Crystal  Symmetry  System  Functional  Volume [Å³/atom]  measured
triclinic Pd₃Au₃Cu₃In₂Sn  P1̄, #2  -  r²SCAN  16  -
rhombohedral KYS₂  R3̄m, #166  -1% biaxial strain in the (11-20) plane  r²SCAN  26  unstrained KYS2 (R-3m): volume = 25.54 Å³/atom (293 K, diffraction)